DFT results

Crystal & Symmetry & System & Functional & Mean atomic volume [Å³/atom] & experiment \\
\hline
TiNbPtAl5 & Pmm2 & - & r²SCAN & 15.6 & - \\
strontium silver gallium germanide (SrAg$_{2}$GaGe) & Imm2, No. 44 & - & r²SCAN & 21.8 & - \\
barium manganese zinc germanide (Ba$_{4}$MnZn$_{3}$Ge$_{4}$) & I-42m, No. 121 & - & PBEsol & 25.2 & - \\
LaTeI & P4/nmm & - & PBEsol & 33.0 & - \\
lutetium niobium oxide (LuNbO$_{4}$) & C2/m, No. 12 & - & vdW-DF-C09 & 14.8 & - \\
titanium tungsten indium carbide (TiWInC) & P6$_{3}$mc, No. 186 & - & WC & 14.4 & - \\
CaBiSbTiO6 & R3 & - & PBEsol+U & 13.8 & - \\
intermetallic Ta$_{2}$W$_{2}$Cu & I4/mmm, No. 139 & - & HISS & 15.9 & - \\
K2NaRhH6 & P-3m1 & - & r²SCAN & 16.5 & - \\
B3 MgTe & - & +2% uniaxial strain along [110] & r²SCAN & 33.9 & unstrained MgTe (P63mc): volume 33.00 Å³/atom (diffraction) \\
trigonal LiNbO$_{3}$ & - & - & WC & 10.6 & volume 10.61 Å³/atom (293 K, diffraction) \\
3R-MoSe$_{2}$ & R3m, No. 160 & - & r2SCAN+D3(BJ) & 20.5 & - \\
intermetallic NbMo$_{5}$Ir$_{2}$ & P-4m2, No. 115 & - & PBEsol & 15.3 & - \\
intermetallic CuAl & Cmme, No. 67 & - & r²SCAN & 13.2 & CuAl (C2/m): volume 14.03 Å³/atom (diffraction) \\
ZrNbCN & P21/m & - & r2SCAN+D3(BJ)-ATM & 11.7 & - \\
intermetallic CaPd$_{2}$Sn & R-3m, No. 166 & +4.5% uniaxial strain along [1-100] & PET-OMat-S (machine-learned potential) & 21.8 & - \\
ordered Sc$_{0.5}$In$_{0.5}$YN$_{2}$ & C2/m, No. 12 & - & PBEsol & 13.1 & - \\
intermetallic TaRh & P4/mmm, No. 123 & - & MACE-MPA-0 (machine-learned potential) & 15.9 & - \\
Co$_{2}$F$_{2}$OSe$_{2}$Sr$_{2}$ & I4/mmm, No. 139 & at 12 GPa & r²SCAN & 13.9 & - \\
strontium palladium chloride (SrPdCl$_{4}$) & I4/mcm, No. 140 & - & HSEsol & 24.7 & - \\
CuAl2-type NiTa$_{2}$ & I4/mcm, No. 140 & -1% biaxial strain in the (100) plane & r²SCAN & 15.3 & unstrained NiTa2 (I4/mcm): volume 15.69 Å³/atom (diffraction) \\
KTaAs2 & I-42d & - & LAK & 34.4 & - \\
hexagonal Na3Sb & P63/mmc & - & PBEsol & 28.8 & volume 29.48 Å³/atom (diffraction) \\
Ti6Al2N & P-3m1 & - & PBEsol & 14.8 & - \\